Computed values

Crystal & Space group & System & Functional & Remark & Result & measured \\
\hline
Ga3Te2Se2 & C2/m & - & DFT-PBEsol & - & DOS within ~0.2 eV of E$_F$ 0.254 states/eV per atom & - \\
orthorhombic Y$_3$TaO$_7$ & #63 & (010) biaxial strain, ε$_∥$ = -3%, ε$_⊥$ = 0 & DFT-HSE06 & - & calculated direct band gap 4.982 eV & - \\
YS2 & P42/mnm & - & BLYP & - & V/N 29 Å3/atom & - \\
tetragonal Li$_2$CaZrAs$_4$ & #99 & -0.75% equibiaxial strain in (110) & DFT (LDA) & - & DOS within ~0.2 eV of E$_F$ 0.337 states/eV per atom & - \\
monoclinic IrNiCu$_2$ & #12 & - & DFT-PBEsol & - & speed of sound (shear waves, polycrystal) 2.570 km/s; elastic Debye temperature θ$_D$ 376.2 K & - \\
tetragonal CeCoGeH & #129 & -2.4% equibiaxial strain in (110) & DFT (LDA) & - & V/N 13 Å3/atom & unstrained CeCoGeH (P4/nmm): volume 15.78 Å³/atom (diffraction) \\
Ti3AlC2 & P63/mmc & - & TM & - & V/N 13 Å3/atom & - \\
monoclinic ordered AlSe$_{0.5}$S$_{0.5}$ & #8 & - & r2SCAN+D3(BJ) & - & formation energy from the elements -0.9 eV per atom & - \\
tetragonal YRu$_2$GeSi & #107 & - & SevenNet-0 (machine-learned potential) & without LO-TO splitting & top zone-centre optical mode 336 1/cm & - \\
C2H12B2N2 & P21/c & at 6 GPa & HSE06+BSE & - & ground-state direct-exciton binding energy 1.041 eV; E$_{opt}$ (first bright exciton) 6.918 eV; n$_{BSE}$(589 nm) 1.862 & - \\
wolframite-type MgWO4 & P2/c & +1.5% uniaxial strain along [100] & DFT-PBEsol & - & V/N 11 Å3/atom & unstrained MgWO4 (P2/c): volume 11.00 Å³/atom (diffraction) \\
tetragonal Rb$_2$MgGeS$_4$ & #121 & - & DFT-PBEsol & - & lowest zone-center optical phonon frequency (negative if imaginary) 59.45 1/cm; average electronic part of the relative permittivity 4.375; zero-frequency electronic refractive index (directional average) 2.092; optical birefringence (extraordinary minus ordinary) 0.122 & - \\
tetragonal La$_2$Pt$_4$InPb$_3$ & #115 & - & DFT-r2SCAN & - & formation energy from the elements -0.7 eV per atom & - \\
SrPdCl6 & R-3m & - & DFT-r2SCAN & - & formation energy from the elements -1.3 eV per atom & - \\
trigonal BaCrV$_2$O$_8$ & #164 & - & DFT-PBEsol & - & V/N 15 Å3/atom & - \\
orthorhombic Au$_8$In$_2$SnPbSb$_4$ & #65 & - & DFT-HSE06 & - & V/N 23 Å3/atom & - \\
monoclinic TiV$_2$SnS$_8$ & #10 & - & BEEF-vdW & doubtful: it relaxed to a cell whose proportions differ from the given one's by over 8% & DOS within ~0.4 eV of E$_F$ 0.516 states/eV per atom; spin polarization near the Fermi level 72.20 %; highest spin moment of any atom 1.101 Bohr magnetons & - \\
rhombohedral MgHg$_2$Be$_2$Te$_5$ & #160 & 2 GPa & DFT-r2SCAN & - & conduction-band effective mass 0.12 mₑ & - \\
triclinic C$_{20}$H$_{10}$N$_4$S$_2$ & #2 & - & r2SCAN+D3(BJ) & - & conduction-band effective mass 2.15 mₑ & - \\
Ca5Ag4Al & P4/mmm & - & PET-OMAD-S (machine-learned potential) & - & lowest zone-center optical phonon frequency (negative if imaginary) 43.27 1/cm & - \\
FeSi2 & Fm-3m & +4.5% shear strain between [110] and [001] & PET-OMat-S (machine-learned potential) & - & strain-induced change in total energy 5.260 meV per atom; τ 2.830 GPa & - \\
CoCr2Se4 & C2/m & - & PBEsol+DMFT & - & calculated bandgap energy 0.0 eV & - \\
triclinic C$_4$H$_8$N$_2$O$_2$Se & #2 & uniaxial strain ∥ [010]: -1.5% & rVV10 & - & calculated direct band gap 2.247 eV & - \\
rhombohedral AlBN$_2$ & #160 & - & DFT-PBEsol & without LO-TO splitting & top zone-centre optical mode 1022 1/cm & - \\
cubic LaZn$_5$ & #216 & - & AM05 & - & DOS within ~0.2 eV of E$_F$ 0.410 states/eV per atom & - \\
tetragonal Co$_4$Pd$_3$ & #139 & - & PET-OMat-S (machine-learned potential) & - & lowest zone-center optical phonon frequency (negative if imaginary) 77.38 1/cm & - \\
monoclinic In$_3$Co$_3$V$_2$O$_{14}$ & #8 & - & PBE+U & - & calculated lowest unoccupied minus highest occupied band energy on the Brillouin-zone sampling grid (can exceed the band gap, 0 if smaller than 0.1 eV) 0.48 eV & - \\
MnPt7Si2 & I4/mmm & -2% uniaxial strain along [001] & PBEsol+DMFT & - & largest paramagnetic-state d-shell local moment at long times 4.039 Bohr magnetons; max. d-shell μ$_{inst}$ 4.133 Bohr magnetons & - \\
tetragonal TiVO$_4$ & #119 & - & DFT-PBEsol & - & calculated bandgap energy 0.0 eV & - \\
tetragonal Ti$_2$Bi & #139 & 6 GPa & DFT-r2SCAN & - & DOS within ~0.2 eV of E$_F$ 1.035 states/eV per atom & - \\
CuAg5 & Cmmm & - & MS0 & doubtful: the k-mesh, or the interpolation on it, may be too coarse & DOS within ~0.2 eV of E$_F$ 0.285 states/eV per atom & - \\
Na2Hg2CaBi2 & R-3m & - & DFT-r2SCAN & - & V/N 30 Å3/atom & - \\